{"compound": "InAlSb2", "space_group": "Cm", "system": "-1% uniaxial strain along [001]", "method": "DFT (PBEsol)", "longest center-to-vertex distance in the Sb coordination polyhedron [Å]": 2.824, "strain averaged over the two transverse directions [%]": 0.315}
{"compound": "Mn1 O3 Sb1", "space_group": "No. 15", "system": "AFM, alternating (100) planes", "method": "PBEsol+U", "theoretical E_gap [eV]": 1.18}
{"compound": "Nb2 O9 Pb3 Zr1", "space_group": "No. 35", "method": "DFT (PBE)", "DOS within ~0.4 eV of EF [states/eV per atom]": 0.287}
{"compound": "Ga3 N1 P2", "space_group": "No. 9", "system": "[100] axis strained uniaxially by +3%", "method": "DFT (PBEsol)", "longest center-to-vertex distance in the N coordination polyhedron [Å]": 2.035, "strain averaged over the two transverse directions [%]": -0.680}
{"compound": "SnGe", "space_group": "I-4m2", "system": "at 6 GPa", "method": "PBEsol+SOC", "average volume per atom [Å³/atom]": 21.1}
{"compound": "O6 Th1 Zr2", "space_group": "No. 12", "system": "lattice fixed to that of ThTi₂O₆", "method": "r2SCAN meta-GGA", "εs": 14.6}
{"compound": "Ge3 N4", "space_group": "No. 159", "method": "DFT (PBEsol)", "remark": "without LO-TO splitting", "highest Γ-point phonon frequency [cm⁻¹]": 876, "experiment": "Ge3 N4 (Fd-3m): highest zone-centre phonon 854 cm⁻¹ (polycrystal, Raman)"}
{"compound": "hexagonal antiperovskite SbBa3N", "space_group": "P63/mmc", "method": "MS2", "remark": "doubtful: it includes the strain energy of another functional's geometry", "E_form [eV per atom]": -0.96}